DFT results

compound, symmetry, system, experiment, theory, result
Sr2InTaO6, P21/c, temperature: 300, -, Boltzmann equation in r2SCAN, "mean lattice thermal conductivity in r2SCAN at 300 K 4.02 W/(m K); lattice thermal conductivity in its worst direction at 300 K by the Boltzmann equation in r2SCAN 3.93 W/(m K); ratio of the best direction's lattice thermal conductivity to the worst's at 300 K by the Boltzmann equation in r2SCAN 1.06; mean width of the phonons, as a share of their frequency, at 300 K by the Boltzmann equation in r2SCAN 2.80 %; share of the lattice thermal conductivity that is tunnelling between modes at 300 K by the Boltzmann equation in r2SCAN 13.00 %"
Ba4TiO6, R-3c, -, -, hybrid DFT (HSE06), lattice thermal conductivity in its best direction at 300 K by the Boltzmann equation in HSE06 2.09 W/(m K)
LaCu₂Sb₂(150) surface, Cmcm, -, -, r2SCAN+rVV10, surface energy 0.98 J/m²
Rb₂CdO₂, Pbcn, -, -, r2SCAN+rVV10, bulk modulus 46 GPa
La₆Ga₁₁NbO₂₈, C2, -, "La3Ga5.5Nb0.5O14 (Ca3Ga2Ge4O14 type, trigonal (also called orthorhombic in the paper), P321): band gap 3.95 eV (powder, 300 K, UV-vis absorption)", hybrid DFT (HSE06), computed band gap 5.03 eV
YPt₂Si₂, I4/mmm, -, -, r2SCAN+rVV10, net moment 0.00 μB per atom
MgZnTeS, P3m1, -, -, Boltzmann equation in r2SCAN, "share of the lattice thermal conductivity that is tunnelling between modes at 300 K by the Boltzmann equation in r2SCAN 0.37 %; ratio of the best direction's lattice thermal conductivity to the worst's at 300 K by the Boltzmann equation in r2SCAN 1.72; lattice thermal conductivity in its worst direction at 300 K by the Boltzmann equation in r2SCAN 10.24 W/(m K); mean width of the phonons, as a share of their frequency, at 300 K by the Boltzmann equation in r2SCAN 0.96 %; mean lattice thermal conductivity in r2SCAN at 300 K 15.2 W/(m K)"
La₃As₂Te(101̄2) surface, P3̄m1, -, -, DFT (r2SCAN), surface energy 0.60 J/m²
Zn2MnTa2O8, C2/c, -, -, r2SCAN+U, bulk modulus 146 GPa
NdGa₃(BO₃)₄, R32, -, -, hybrid DFT (HSE06), lattice thermal conductivity along a at 300 K by the Boltzmann equation in HSE06 4.42 W/(m K); lattice thermal conductivity along b at 300 K by the Boltzmann equation in HSE06 4.42 W/(m K); lattice thermal conductivity along c at 300 K by the Boltzmann equation in HSE06 5.52 W/(m K); free path beyond which half of the heat is carried at 300 K by the Boltzmann equation in HSE06 12.6 nm; mean lattice thermal conductivity with one isotope of each element at 300 K by the Boltzmann equation in HSE06 4.87 W/(m K); share of the heat-carrying phonons' scattering that is by four-phonon collisions at 300 K by the Boltzmann equation in HSE06 16.7 %
Ba2MgSi2O7, C2/c, -, -, r2SCAN+rVV10, shear modulus 37 GPa; Young's modulus 97 GPa
BiReO₄, Cmcm, -, volume 13.20 Å³/atom (diffraction), DFT (r2SCAN), volume 13.3 Å³ per atom